Calculated properties

Task: estimate the PET-OMat-S (machine-learned potential) result for Pd3Cu3Sn2 [R3m] (remark: without LO-TO splitting).
Answer: highest optical phonon frequency at Γ 192 cm⁻¹

Task: estimate the Stillinger-Weber (force field) result for tetragonal ordered Hg$_{0.25}$Zn$_{0.75}$S [P-4m2] ((001) plane strained biaxially by -2.4%) (remark: without LO-TO splitting).
Answer: highest optical phonon frequency at Γ 469 cm⁻¹

Q: What does PET-OMAD-S (machine-learned potential) give for Li3SrGaTe4 [P-43m] (remark: without LO-TO splitting)?
A: The highest optical phonon frequency at Γ is 368 cm⁻¹.

Q: What does PET-MAD-S 1.6 (machine-learned potential) give for WNb [Cmmm] (remark: without LO-TO splitting)?
A: The highest optical phonon frequency at Γ is 197 cm⁻¹.

Q: What does DFT (PBE) give for alpha-cesium lead iodide [Pm-3m] (remark: without LO-TO splitting)?
A: The highest optical phonon frequency at Γ is 59 cm⁻¹.

Task: estimate the PET-OMat-S (machine-learned potential) result for cubic Sr$_4$P$_3$ [I-43d] (remark: without LO-TO splitting).
Answer: highest optical phonon frequency at Γ 216 cm⁻¹

As measured, unstrained GeO2 (rutile-type, P42/mnm) has a highest zone-centre phonon of 873 cm⁻¹ (300 K, micro-Raman spectroscopy).
Q: What does rigid-ion Morse (force field) give for tetragonal germanium dioxide ((001) plane strained biaxially by +2.4%) (remark: without LO-TO splitting)?
A: The highest optical phonon frequency at Γ is 930 cm⁻¹.

Task: estimate the PET-OMat-S (machine-learned potential) result for orthorhombic ZrV$_3$N$_4$ [Cmmm] (remark: not the ground state; without LO-TO splitting).
Answer: highest optical phonon frequency at Γ 634 cm⁻¹

Task: estimate the PET-OMAD-S (machine-learned potential) result for CdHgSe2 [P3m1] (-1.2% uniaxial strain along [1-100]) (remark: without LO-TO splitting).
Answer: highest optical phonon frequency at Γ 181 cm⁻¹

Q: What does LDA+SOC give for zinc-blende tantalum carbide (remark: without LO-TO splitting)?
A: The highest optical phonon frequency at Γ is 658 cm⁻¹.

Q: What does SevenNet-l3i5 (machine-learned potential) give for tetragonal Bi$_3$TiAl$_2$O$_9$ [P4/mmm] (remark: without LO-TO splitting)?
A: The highest optical phonon frequency at Γ is 697 cm⁻¹.

Q: What does vdW-DF-cx give for rhombohedral Al$_2$NP [R3m] (+2.4% biaxial (0001) strain at constant perpendicular cell length) (remark: without LO-TO splitting)?
A: The highest optical phonon frequency at Γ is 617 cm⁻¹.

Task: estimate the PET-MAD-S 1.6 (machine-learned potential) result for trigonal Sc$_2$InN$_3$ [P-3m1] ((0001) plane strained biaxially by +2.4%) (remark: without LO-TO splitting).
Answer: highest optical phonon frequency at Γ 619 cm⁻¹

Measurements on ZnS (F-43m) find a highest zone-centre phonon of 278 cm⁻¹ (at 16 K, by Raman scattering).
Q: What does DFT (PBE) give for cubic zinc sulfide (remark: without LO-TO splitting)?
A: The highest optical phonon frequency at Γ is 260 cm⁻¹.

Q: What does PET-MAD-S 1.6 (machine-learned potential) give for monoclinic Ag$_5$CuSb$_2$ [Pm] (remark: without LO-TO splitting)?
A: The highest optical phonon frequency at Γ is 147 cm⁻¹.

Task: estimate the PET-OMat-S (machine-learned potential) result for MoNb5N6 [P-6m2] (remark: without LO-TO splitting).
Answer: highest optical phonon frequency at Γ 642 cm⁻¹

Q: What does PET-MAD-S 1.6 (machine-learned potential) give for orthorhombic TiVGe$_2$Si$_2$ [F222] (remark: without LO-TO splitting)?
A: The highest optical phonon frequency at Γ is 370 cm⁻¹.

Q: What does SevenNet-l3i5 (machine-learned potential) give for Mg2Hg3O5 [Imm2] (remark: without LO-TO splitting)?
A: The highest optical phonon frequency at Γ is 486 cm⁻¹.

In the lab, BN (hexagonal, AA' stacking, P63/mmc) at ambient pressure shows a highest zone-centre phonon of 1367 cm⁻¹ (infrared spectroscopy).
Task: estimate the GFN1-xTB (tight binding) result for h-BN [P63/mmc] (at 2 GPa) (remark: without LO-TO splitting).
Answer: highest optical phonon frequency at Γ 1265 cm⁻¹

Task: estimate the PET-OMat-S (machine-learned potential) result for trigonal B$_2$NP [P3m1] (remark: without LO-TO splitting).
Answer: highest optical phonon frequency at Γ 959 cm⁻¹

Q: What does DFT (PBEsol) give for orthorhombic ordered InAs$_{0.5}$Sb$_{0.5}$ [Pmn2$_1$] (remark: without LO-TO splitting)?
A: The highest optical phonon frequency at Γ is 210 cm⁻¹.

Task: estimate the PET-OMat-S (machine-learned potential) result for trigonal NaRbNbSe$_2$ [P3m1] (remark: without LO-TO splitting).
Answer: highest optical phonon frequency at Γ 242 cm⁻¹

Q: What does MACE-MPA-0 (machine-learned potential) give for monoclinic Bi$_4$PO$_4$Br [C2/m] (remark: without LO-TO splitting)?
A: The highest optical phonon frequency at Γ is 488 cm⁻¹.

Task: estimate the PET-OMAD-S (machine-learned potential) result for trigonal In$_2$GaN$_3$ [P-3m1] ((10-10) plane strained biaxially by +0.75%) (remark: without LO-TO splitting).
Answer: highest optical phonon frequency at Γ 532 cm⁻¹